Simulation summary

DFT (r2SCAN) gives YZrN in P-6m2 a ratio of the second-greatest to the greatest of the three principal plasma energies of 1, a share of sunlight that a flat surface absorbs of 50 %, a transmittance of daylight through a film 10 nm thick of 31 %, a plasmonic quality −ε1/ε2 at 633 nm of 0.00, a reflectance at 633 nm of 46 % and a contrast of the reflectance between polarisations at 633 nm of 7 points.

DFT (r2SCAN) predicts that Nb3C2 in R-3m has an energy above competing phases of 16 meV/atom.

DFT (r2SCAN) gives CaMgPd in Pnma a net magnetic moment of 0.00 μB/atom.

r²SCAN+rVV10 predicts that YHg2Te in Cmcm has a net magnetic moment of 0.00 μB/atom.

DFT (PBEsol) predicts that Ba5Nb3O13 in P63/m has a static dielectric constant of 11.1.

DFT (r2SCAN) gives SmTaN2 in P63/mmc a width of the clear window above the lowest plasmon of 0.00 eV, a width of the hyperbolic range of photon energy of 0.00 eV, a chroma C* of 4, a lightness L* of 77, a redness a* of 0.00 and a yellowness b* of -4.

DFT (r2SCAN) predicts that HgGa4As4S in Cm has a shear modulus of 39 GPa and a Young's modulus of 98 GPa.

DFT (r2SCAN) gives Ba3SiO5 in I4/mcm a formation energy of -3.16 eV/atom.

DFT (r2SCAN) predicts that the (11-26) surface of Li2SrAl2Sn2 in R-3m has a surface energy of 0.73 J/m2.

hybrid DFT (HSE06) predicts that tetragonal LiBO2 has a calculated least direct gap of 9.30 eV, a density of 2.91 g/cm³ and an energy above competing phases of -19 meV/atom. In experiments on LiBO2 (P21/c), the optical gap is 7.56 eV (vacuum-UV transmission cutoff). In experiments on LiBO2 (phase not stated), the density is 2.18 g/cm³ (298 K, monoclinic).

DFT (r2SCAN) gives Y4GeS3 in Pm-3m (spin-orbit: if heavy) a phonon-limited resistivity at 300 K along the best direction in r2SCAN, with any correction for spin-orbit coupling of 25.95 μΩ cm, a ratio of the highest to the lowest resistivity by direction in r2SCAN, with any correction for spin-orbit coupling of 1.00, a phonon-limited resistivity at 77 K by Ziman's formula in r2SCAN, with any correction for spin-orbit coupling of 3.86 μΩ cm, a rise of the phonon-limited resistivity with temperature at 300 K in r2SCAN, with any correction for spin-orbit coupling of 0.366 % per K, a Drude lifetime of the electrons at 300 K of 10.0 fs and a plasma energy in r2SCAN of 4.35 eV.

a learned potential, harmonic, on a structure that the potential relaxed and DFT didn't predicts that Ag3PS4 in Pmn21 has a lowest optical phonon at Γ (negative if imaginary) by a learned potential of 26 cm⁻¹, a highest phonon at Γ without the LO shift by a learned potential of 566 cm⁻¹, a lowest phonon among the waves that double the cell (negative if imaginary) by a learned potential of -4 cm⁻¹ and a top of the phonon spectrum by a learned potential of 578 cm⁻¹.

DFT (r2SCAN) gives a (110)-oriented pyrochlore Lu2Sn2O7 surface a surface energy of 2.03 J/m2.

hybrid DFT (HSE06) gives MgCd2ZnO4 in Imma a calculated band gap of 1.94 eV.

r²SCAN+U gives Li2BiNi3O8 in R-3 a calculated band gap of 0.70 eV.

r²SCAN+rVV10 gives a (111)-oriented Fe5Ir3 surface in Cmmm a work function of 4.61 eV.

r²SCAN+rVV10 predicts that a (001)-oriented Ca2Er3Te6 surface in C2/m has a work function of 1.34 eV.

r²SCAN+U predicts that ZnNi4O5 in C2/m has a free path beyond which half of the heat is carried at 300 K by the Boltzmann equation in r2SCAN+U of 118.3 nm and a share of the heat-carrying phonons' scattering that is by four-phonon collisions at 300 K by the Boltzmann equation in r2SCAN+U of 8.2 %.

DFT (r2SCAN) gives Nb6PdGa in Pm-3 (remark: the magnetic order is undecided) a net magnetic moment of 0.22 μB/atom.

DFT (r2SCAN) gives Y2ZrO5 in C2/c a bulk modulus of 139 GPa.

DFT (r2SCAN) gives the (21-1) surface of AlTa2O6 in P21/c a surface energy of 0.94 J/m2.

r²SCAN+rVV10 gives BiSb2Se3 in P-3m1 a volume of 28.8 Å³/atom.

DFT (r2SCAN) predicts that ThSbTe in P4/nmm has a plasma energy in r2SCAN of 4.15 eV, a resistivity at 300 K of a square wire 8 nm wide in r2SCAN of 40.6 μΩ cm, a phonon-limited resistivity at 77 K by Ziman's formula in r2SCAN of 5.96 μΩ cm, a Drude lifetime of the electrons at 300 K in r2SCAN of 9.7 fs, a rise of the phonon-limited resistivity with temperature at 300 K in r2SCAN of 0.345 % per K and a ratio of the highest to the lowest resistivity by direction of 22.65.

hybrid DFT (HSE06) gives Na2MgSiO4 in Pc a calculated band gap of 5.59 eV.